* rhombohedral FeNi2Au in R-3m, #166, +1.5% biaxial strain in the (0001) plane: DFT-r2SCAN theoretical band gap 0.00 eV
* cubic ordered V3Sn0.5Si0.25Ge0.25 in Fm-3, #202: DFT-PBEsol theoretical band gap 0.00 eV
* tetragonal MnNiZn6 in I4/mmm, #139, at 12 GPa: PBEsol+DMFT long-time d-shell moment in the paramagnet (maximum over sites) 1.427 μB, largest unscreened (instantaneous) d-shell local moment 2.355 μB, m*/m_band 2.146
* monoclinic CsAlS2 in C2/c, #15, -0.75% uniaxial strain along [010]: GW (G₀W₀@HSE06) theoretical minimum direct band gap 5.686 eV
* Cs2Rb2AuBr2Cl in P2/m: PET-OMat-S (machine-learned potential) (remark: without LO-TO splitting) highest phonon wavenumber at q = 0 (without LO–TO splitting) 109 1/cm
* Mn2IrCo2PdGa2 in P4mm: DFT-r2SCAN density of states within about 0.4 eV of the Fermi energy 0.373 states/eV per atom, degree of spin polarisation around E_F 7.47 %, highest spin moment of any atom 3.720 μB, ΔE vs. P-4m2 order 47.31 meV atom⁻¹
* rhombohedral CS14 in R-3m, #166: PBEsol+D3 atomic volume 23.6 Å³ per atom [experiment: volume 25.30 Å³/atom (diffraction)]
* rhombohedral Sr3Bi2O4Te2 in R-3m, #166: rVV10 hole effective mass (harmonic mean over directions) 0.221 m_0, Voigt–Reuss–Hill shear modulus 21.12 GPa, E_VRH 55.56 GPa, elastic modulus C11 104.8 GPa, elastic modulus C12 47.74 GPa
* tetragonal FeCuAl in P4/nmm, #129, spins parallel: PBEsol+SOC highest spin moment of any atom 1.957 μB, largest single-atom μ_orb (magnitude) 0.046 μB
* Sc3GeN in Pm-3m, at 12 GPa: DFT-PBEsol density of states within about 0.2 eV of the Fermi energy 0.509 states/eV per atom
* Ru8Ge in I4/mmm: PET-OMat-S (machine-learned potential) atomic volume 14.0 Å³ per atom
* orthorhombic ordered In0.5Al0.5P0.5As0.5 in Pmm2, #25, at 3 GPa: DFT-PBEsol hole effective mass (harmonic mean over directions) 0.202 m_0
* monoclinic ZrSnPt2S8 in C2/m, #12: PET-OMat-S (machine-learned potential) lowest optical phonon frequency at Γ (imaginary shown as negative) -99.18 1/cm
* rhombohedral niobium(IV) sulfide (NbS2) in R-3m, #166, -2% uniaxial strain along [11-20]: rev-vdW-DF2 density of states within about 0.2 eV of the Fermi energy 0.583 states/eV per atom, average Fermi velocity 4.438 10⁵ m/s, strain energy E_s 3.448 meV atom⁻¹, uniaxial stress σ (positive in tension) -3.043 GPa
* C20H14N4 in P-1, at 6 GPa: SCC-DFTB+LJ (tight binding) (remark: doubtful) hole effective mass (harmonic mean over directions) 3.656 m_0
* Pb3CdTe4 in R-3m: optPBE-vdW theoretical minimum direct band gap 0.825 eV
* trigonal NbMo3Se6Te2 in P3m1, #156, at 2 GPa: HSE06+D3(BJ) density of states within about 0.4 eV of the Fermi energy 0.211 states/eV per atom
* V7Mo2 in C2/m, +1.5% biaxial strain in the (100) plane: PET-MAD-S 1.6 (machine-learned potential) atomic volume 14.2 Å³ per atom
* Cs3SeO4F in I4/mcm: SevenNet-0 (machine-learned potential) ΔE_f -1.72 eV atom⁻¹
* SnGe2C4Si in I-42m: DFT-r2SCAN ΔE vs. I-4 order -14.82 meV atom⁻¹
* rhombohedral Na8SF6 in R-3, #148: HSE12s theoretical band gap 4.29 eV
* tetragonal Ti5Ru3 in P4/mmm, #123, +0.8% biaxial strain in the (100) plane: DFT-HSE06 theoretical band gap 0.00 eV
* rhombohedral Sc2Se2Te in R3m, #160: DFT-HSE06 theoretical band gap 1.05 eV
* tetragonal RbBaTeF in P4/nmm, #129: PET-MAD-S 1.6+D3(BJ) (machine-learned potential) lowest optical phonon frequency at Γ (imaginary shown as negative) 46.82 1/cm